DFT (PBEsol) gives GaAl2N3 [#36] a volume of 11 Å^3/atom.

GFN1-xTB (tight binding) gives GeSi5 [P2/m] a volume of 22 Å^3/atom.

DFT (PBE) gives diamond-cubic Ge [#227] a volume of 24 Å^3/atom. In experiments on Ge (Fd-3m), the volume is 22.63 Å³/atom (diffraction).

DFT (PBE) gives Be4SeS3 [#215] a volume of 15 Å^3/atom.

SevenNet-l3i5 (machine-learned potential) gives VNbTa2Se16 [#97] a volume of 23 Å^3/atom.

DFT (PBEsol) predicts that GaLiTe2 [#115] has a volume of 29 Å^3/atom.

DFT (PBEsol) gives PbSi3Ge2Sn2 [#42] a volume of 26 Å^3/atom.

PET-MAD-S 1.6 (machine-learned potential) gives ZrSi4GeN8 [#82] a volume of 11 Å^3/atom.